Simulation summary

Al4 Bi3 Ga2 P3 [P-4m2], in the unit cell of Ga2Al4P3Sb3 by HSE06 -> computed smallest direct gap 0.658 eV
monoclinic HfO2, +3% axial strain along [001] at fixed cross-section by GGA-PBEsol -> computed smallest direct gap 4.070 eV [experiment: unstrained HfO2 (monoclinic, P21/c): smallest direct gap = 5.61 eV (powder, 300 K, diffuse reflectance)]
Cd2 Ge1 S4 [I-4], in the unit cell of Cd2GeSe4 by GGA-PBEsol -> computed smallest direct gap 1.485 eV
Sr4S3O [C2/m] by vdW-DF-cx -> computed smallest direct gap 2.375 eV
alpha-Li3BN2, pressurized to 5 GPa by HSE06 -> computed smallest direct gap 5.311 eV
TiZrSnS6 [Cm], +1.6% biaxial strain in the (001) plane, other dimensions held by LDA -> computed smallest direct gap 0.664 eV
Mg3ZnO4 [Pmm2], +3% biaxial strain in the (001) plane by HSE06 -> computed smallest direct gap 4.330 eV
Ge1 Sc2 Si1 Te6 [R3] by DD-RSH-CAM -> computed smallest direct gap 1.726 eV
Cs3 K1 Li2 P2 [Pm] by r2SCAN+D4 -> computed smallest direct gap 1.458 eV
Pb2 Se3 Te1 Zn2 [R3m], in the unit cell of Cd2Zn2Se3Te by mTASK -> computed smallest direct gap 2.042 eV
B1 Ca1 N2 Na1 [I-4m2] by PBE0 -> computed smallest direct gap 3.983 eV
palmierite-type Ba3V2O8, -0.5% isotropic strain within the (0001) plane by HSE06 -> computed smallest direct gap 5.662 eV, energy relative to the unstrained cell 0.307 meV/atom, mean in-plane stress, positive in tension -0.620 GPa [experiment: unstrained Ba3V2O8 (R-3m): band gap = 3.8 eV (powder, diffuse reflectance)]
ZnHg4Se2Te3 [I-4m2] by HSE06 -> computed smallest direct gap 0.159 eV
MgCd5Te6 [R3] by OFR2 -> computed smallest direct gap 1.265 eV
RbAlPH [P63mc] by LDA -> computed smallest direct gap 2.445 eV
chalcopyrite CuBS2, +2% isotropic strain within the (110) plane by HSE03 -> computed smallest direct gap 2.675 eV [experiment: unstrained CuBS2 (I-42d): band gap = 3.61 eV (powder, UV-Vis diffuse reflectance)]